α-Na$_{2}$Si$_{2}$O$_{5}$, at 300 K; r2SCAN; median phonon mean free path for heat conduction 10 nm; median relaxation time of heat-carrying phonons 3.2 ps
ZrBaN$_{2}$ (P4/nmm, tetragonal); r2SCAN + spin-orbit coupling; Seebeck coefficient S of the undoped material at 600 K -480 uV/K
BiKRbF$_{6}$ (P$\bar{3}$1c, trigonal); HSE06; theoretical smallest direct gap 1.63 eV; theoretical band gap with SOC 1.54 eV
Ba$_{4}$Te$_{3}$ (R$\bar{3}$m, rhombohedral); r2SCAN+rVV10; PDOS(E$_{F}$) of barium 5d orbitals per eV per atom of Ba 0.38; PDOS(E$_{F}$) of tellurium 5s orbitals per eV per atom of Te 0.001; PDOS(E$_{F}$) of tellurium 5p orbitals per eV per atom of Te 0.021
cubic RuTe$_{2}$; GW (G0W0 from HSE06); theoretical smallest direct gap 0.81 eV; theoretical band gap with SOC 0.70 eV; theoretical min. direct gap (incl. SOC) 0.79 eV; vs measured: band gap 0.39 eV (single crystal, optical absorption)
AgPO3 (P21/c), Eu on Ag's site; r2SCAN with HSE06 band edges (remark: further charges may be stable); donor ionization energy (1+/0) 0.13 eV
ordered V$_{3}$Ge$_{0.5}$Si$_{0.5}$ (Pm$\bar{3}$, cubic); r2SCAN; energy of the lowest-lying plasmon 20.01 eV
SnMnCu$_{2}$Se$_{2}$S$_{2}$ (C2, monoclinic); r2SCAN; one-dimensional r.m.s. amplitude of vibration of copper atoms at 0 K 0.055 Å; one-dimensional r.m.s. amplitude of vibration of manganese atoms at 0 K 0.051 Å; one-dimensional r.m.s. amplitude of vibration of tin atoms at 0 K 0.039 Å; one-dimensional r.m.s. amplitude of vibration of selenium atoms at 0 K 0.044 Å; one-dimensional r.m.s. amplitude of vibration of sulfur atoms at 0 K 0.052 Å
Al$_{2}$GaCu$_{3}$Se$_{6}$ (C2, monoclinic); HSE06 + spin-orbit coupling; Seebeck coefficient S of the undoped material at 900 K -705 uV/K
MnTaTi (Imma, orthorhombic); r2SCAN; mean spins by Hirshfeld partitioning (Mn) 1.90 μB
RuAg$_{2}$Br$_{6}$ (R$\bar{3}$, rhombohedral); HSE06; theoretical band-gap energy 0.54 eV
CrRuO4 (No. 65); r2SCAN+U; elastic anisotropy (universal index) 5.6
Ca$_{3}$P$_{2}$O$_{8}$ (R$\bar{3}$m, rhombohedral), conduction electrons; HSE06 + spin-orbit coupling; S (300 K, doping 1e+18 cm⁻³) -421 uV/K; S (300 K, doping 1e+19 cm⁻³) -233 uV/K; S (300 K, doping 1e+20 cm⁻³) -121 uV/K; S (300 K, doping 1e+21 cm⁻³) -59 uV/K
CuNi$_{2}$Ba$_{8}$ (C2/m, monoclinic); r2SCAN; EFG V$_{zz}$ (Ni) -3.85 ×10²¹ V/m²; asymmetry parameter η of the Ni EFG tensor 0.19; Ni quadrupolar coupling constant C$_{Q}$ (absolute value) 15.1 MHz; highest nuclear quadrupole resonance frequency of nickel 7.59 MHz; EFG V$_{zz}$ (Cu) 2.38 ×10²¹ V/m²; asymmetry parameter η of the Cu EFG tensor 0.71
AgPt$_{9}$Fe$_{2}$ (P4/mmm, tetragonal); r2SCAN + spin-orbit coupling; magnetocrystalline anisotropy coefficient -1.78 MJ/m³; magneto-crystalline anisotropy energy E$_{MCA}$ -1.0 meV per magnetic atom
cubic Sc$_{2}$O$_{3}$, carbon-for-oxygen substitution; r2SCAN with HSE06 band edges; transition level (4+/2+) above E$_{v}$ 2.58 eV; transition level (4+/2+) below E$_{c}$ 3.11 eV